First-principles data

crystal	space group	case	expt.	theory	remark	result
MoGeO4	I-4m2	at a pressure of 6 GPa	-	SevenNet-0+D3(BJ) (machine-learned potential)	without LO-TO splitting	highest-frequency Γ mode without LO–TO splitting 649 cm^-1
B1 yttrium nitride	-	-	smallest direct gap = 1.45 eV (powder, optical absorption edge)	B3LYP	-	calculated smallest valence-to-conduction band gap at the same k-point 2.062 eV
YGe2NbO8	I-4	uniaxial [100] strain of -1%	-	PBEsol	doubtful: the k-points may have missed a band edge, or a crossing of bands	electron effective mass m* 1.94 m0
Al2PAs	R3m	-	-	PBEsol	-	ε(0) 11.0
BaCaSb4 (barium calcium antimonide)	Pm	-	-	PET-OMat-S (machine-learned potential)	-	compression modulus 31 GPa
Sc2YAl3N6 (scandium yttrium aluminum nitride)	C2/m	-	-	LAK	-	electron effective mass m* 0.35 m0
antifluorite magnesium germanide	Fm-3m	-	-	r²SCAN+D3(BJ)	-	average volume per atom 21.0 Å3/atom
In4GaBP6	Cm	with the lattice vectors of In4GaBAs6	-	LDA	doubtful: the gap is so narrow that the bands may be crossed or inverted	calculated smallest valence-to-conduction band gap at the same k-point 0.070 eV